Computed values

Compound; Space group; System; Functional; Remark; Result; experiment
InTe; -; sheet, two layers, parallel, Te over Te; HSE06 hybrid DFT; -; ionization energy 5.6 eV; -
ordered In0.5Ga0.5S0.5Te0.5; -; 2D sheet; PET-OMat-S+D3(BJ) (machine-learned potential); -; formation energy -0.4 eV per atom; -
Pd2Cu2InSnBi2; P3m1; 1/1 SL; PET-MAD-S 1.6 (machine-learned potential); -; bulk modulus 86 GPa; -
Bi2Se2Te; -; 2D sheet, parallel-stacked bilayer, Se on top of Bi; PBE+D3(BJ); -; electron affinity 4.7 eV; -
LiCdB2; P-6m2; 1/1 SL; DFT (PBEsol); -; "density 4.829 g/cm³; mean distance to the nearest neighbour 2.010 Å; lattice constant c 3.240 Å; mean distance from Cd to its 3 nearest neighbours 2.400 Å"; -
ordered Zn0.5Cd0.5CO3; R32; 2/2 SL; SevenNet-l3i5+D3(BJ) (machine-learned potential); -; volume 11 Å³ per atom; -
ordered MnSb0.5As0.5; P-6m2; 1/1 SL; DFT (PBEsol); -; volume 17 Å³ per atom; -
ordered Hf0.5Zr0.5Si0.5Ge0.5O4; I-4; 1/1 SL; DFT (PBEsol); -; formation energy -3.0 eV per atom; -
Pr2TaSbTe2; P-4m2; 1 + 1 superlattice; DFT (PBEsol); -; magnetic moment 0.9 μB per atom; -
LaYBr6; P-6; -; DFT (PBE); doubtful: it includes the strain energy of another functional's geometry; formation energy -2.0 eV per atom; -
LiScSeS; P3m1; 2/2 SL; DFT (PBEsol); -; "density 3.070 g/cm³; mean distance to the nearest neighbour 2.500 Å; lattice constant a 4.458 Å; lattice constant c 10.24 Å; mean distance from S to its 5 nearest neighbours 2.535 Å; mean distance from Se to its 5 nearest neighbours 2.603 Å"; -
FePtPdNi; Pmmm; -; MACE-MPA-0 (machine-learned potential); -; "shear modulus (Hill average) 83.22 GPa; Young's modulus (Hill average) 218.3 GPa"; -
TiSiS4; Cmmm; -; DFT (PBEsol); -; density of states within about 0.4 eV of the Fermi level 0.176 states/eV per atom; -
ordered Mg0.5Zn0.5S0.75Te0.25; Pmm2; -; PET-MAD-S 1.6+D3(BJ) (machine-learned potential); -; formation energy -1.2 eV per atom; -
CoNiCu2; P4mm; -; DFT (PBE); -; formation energy 0.0 eV per atom; -
BiSbSeTe2; -; 2D sheet, parallel-stacked bilayer, Te on top of Se; PBEsol+D3; -; theoretical smallest direct gap 0.507 eV; -
MoS2; -; 2D sheet, two monolayers stacked with a 180° twist, sulfur above molybdenum; non-SCC DFTB+LJ (tight binding); -; theoretical smallest direct gap 2.198 eV; -
ordered In0.5Ga0.5Te; -; 2D sheet, bilayer, 0° twist, Te at the hollow site; PBE0+D3(BJ)-ATM; doubtful; electron affinity 3.4 eV; -
AgAu; P4/nmm; 2/2 SL; DFT (PBEsol); -; "density 15.08 g/cm³; mean distance to the nearest neighbour 2.862 Å; lattice constant a 2.862 Å; lattice constant c 8.199 Å; mean distance from Au to its 12 nearest neighbours 2.880 Å; mean distance from Ag to its 12 nearest neighbours 2.868 Å"; -
ordered SnS0.25Se0.75; Pm; -; GW (G0W0@PBE); -; theoretical band gap 0.9 eV; SnS0.25Se0.75 (alloy, Pnma): band gap 0.99 eV (77 K)
CoPtNi2Cu2; P3m1; 1/1 SL; r2SCAN+rVV10; doubtful: it includes the strain energy of another functional's geometry; formation energy 0.1 eV per atom; -
ZrTiWN3; P3m1; -; r2SCAN meta-GGA; -; formation energy -1.2 eV per atom; -
Fe2NiB3; Cmcm; -; DFT-LDA; doubtful: the average over energy may be far from the value at the Fermi level itself, and can even change the other way; "density of states within about 0.4 eV of the Fermi level 0.633 states/eV per atom; spin polarisation near the Fermi level -21.34 %"; -
ordered Si0.5Ge0.5; Pbcm; 2/2 SL; DFT (PBEsol); -; "density 3.904 g/cm³; mean distance to the nearest neighbour 2.379 Å; lattice constant a 7.840 Å; lattice constant b 6.768 Å; lattice constant c 6.459 Å; mean distance from Ge to its 4 nearest neighbours 2.439 Å"; -